Crystal	Space group	Theory	Result	lab value
Sr2MgPt4Zn3	P-4m2	r²SCAN	ratio of absorption cross-section to particle volume for a small sphere suspended in water at wavelengths of 400 to 700 nm 22 μm²/μm³; ratio of absorption cross-section to particle volume for a small sphere suspended in water at wavelengths of 700 to 1350 nm 4.9 μm²/μm³	-
triclinic CaFe4(PO4)4	P-1	HSE	theoretical minimum direct band gap 1.70 eV	-
VMo2B4	Immm	r²SCAN	ratio of absorption cross-section to particle volume for a small sphere suspended in water at wavelengths of 400 to 700 nm 17 μm²/μm³; ratio of absorption cross-section to particle volume for a small sphere suspended in water at wavelengths of 700 to 1350 nm 3.7 μm²/μm³	-
cubic Y6Al2CO	Fm-3m	r²SCAN	zz component of the Y electric-field-gradient tensor in its principal axis system -13.0 ×10²¹ V/m²; EFG asymmetry (Y) 0.00; zz component of the Al electric-field-gradient tensor in its principal axis system 0.00 ×10²¹ V/m²; zz component of the C electric-field-gradient tensor in its principal axis system 0.00 ×10²¹ V/m²; zz component of the O electric-field-gradient tensor in its principal axis system 0.00 ×10²¹ V/m²	-
orthorhombic LiAlSiO4·H2O	Pna21	r²SCAN	oxygen 2p occupation number per atom 5.2; occupied O 2p band center relative to the valence band maximum -2.49 eV	-
monoclinic RbCrP2Se6S	C2	r2SCAN+rVV10 shifted to the HSE06 gap	theoretical excess of the optical onset over the energy gap 0.06 eV; optical absorption edge at 10 μm⁻¹ (direct transitions only) 2.81 eV; α_direct at λ = 589 nm 0.00 per μm; ideal solar conversion efficiency of a 0.5 micron thick PV cell without phonon-assisted absorption 12.2 %	-
Hf2MnB2	P4/mbm	r²SCAN	smallest boron–boron separation d_min 1.81 angstrom; shortest Hf–B distance 2.45 angstrom; shortest Mn–B distance 2.48 angstrom	-
tetragonal V6WRe	P4/mmm	r²SCAN	N_3d(EF) of V in states/(eV·V atom) 1.14; N_5d(EF) of W in states/(eV·W atom) 0.52; N_5d(EF) of Re in states/(eV·Re atom) 0.38	-
monoclinic La3Ru2Al3	C2/m	r²SCAN	volume per atom 23.9 Å³/atom	-
monoclinic KBC3F5	P21/c	HSE	theoretical electronic band gap 5.19 eV	-
TaNi2P	Pnma	r²SCAN	L* 78; a* coordinate in CIELAB color space 0.00; CIE 1976 b* coordinate 1; C* (CIELAB color) 1	-
triclinic BaSnH2Cl8	P-1	r2SCAN+SOC	SOC-induced valence-band spin splitting 0.00 meV; spin-splitting coefficient αVB 0.00 eV Å; spin splitting of the conduction band 0.00 meV; conduction-band spin-splitting coefficient α 0.00 eV Å	-
monoclinic KCuCoBr5	C2/c	r2SCAN+U+rVV10	distance to the convex hull 44 meV/atom; mass density 4.08 g cm⁻³	-
monoclinic MgHfPd3	Cm	r²SCAN	size of the Hf NMR quadrupolar coupling CQ 560 MHz; highest Hf NQR frequency 119 MHz	-
hexagonal SrPdBi	P63/mmc	r2SCAN+rVV10	bare intraband plasma frequency ħω_p 4.27 eV; smallest eigenvalue of the unscreened plasma frequency tensor 1.88 eV; energy of the lowest-lying plasmon 1.67 eV; transparency window width above the plasmon energy 0.00 eV; fraction of incident sunlight absorbed by an opaque specimen 51 %; daylight transmittance of a 10 nm film 37 %	-
LiTiCl4	P2/m	r2SCAN+U+rVV10	theoretical minimum direct band gap 1.98 eV	-
Mg3Ir	Pnma	r²SCAN	volume per atom 18.9 Å³/atom	Mg3Ir (P63/mmc): volume = 18.43 Å³/atom (diffraction)
monoclinic La4Sb2AsSe	P2/m	r2SCAN+rVV10	C11 112 GPa; C12 34.2 GPa; C13 49.0 GPa; C22 112 GPa; C23 48.7 GPa; C33 96.6 GPa	-
hexagonal KCoP3O9	P-6c2	r2SCAN+U	density-of-states mass of conduction electrons 26 mₑ; conduction-band effective DOS at 300 K 3.4e+21 per cm³; gap to the next-higher conduction band in the same spin channel 0.87 eV; valence-band density-of-states effective mass 19 mₑ; effective density of states in the valence band at 300 K 2.1e+21 per cm³; splitting between the top valence band and the next same-spin band 0.00 eV	-
triclinic C16H16Cl2N4O6	P-1	r2SCAN+rVV10 shifted to the HSE06 gap	optical absorption edge at 1 μm⁻¹ (direct transitions only) 3.61 eV; theoretical excess of the optical onset over the energy gap 0.03 eV; optical absorption edge at 10 μm⁻¹ (direct transitions only) 3.93 eV; α_direct at λ = 589 nm 0.00 per μm; ideal solar conversion efficiency of a 0.5 micron thick PV cell without phonon-assisted absorption 0.8 %	-
rhombohedral Tl3In3GeBr8	R-3m	r2SCAN+rVV10	average QTAIM atomic volume of Tl 33.0 Å3; average QTAIM atomic volume of In 31.8 Å3; average QTAIM atomic volume of Ge 18.2 Å3; average QTAIM atomic volume of Br 38.2 Å3	-
monoclinic CsCu2ICl2	P21/m	r2SCAN+rVV10	incompressibility 19 GPa	-
C24H24N2O2	P-1	r2SCAN+rVV10	CBM effective mass 6.40 mₑ	-
LaAg4Zn2	I4/mmm	r²SCAN	ρλ along the worst axis 14.7 ×10⁻¹⁶ Ω m²	-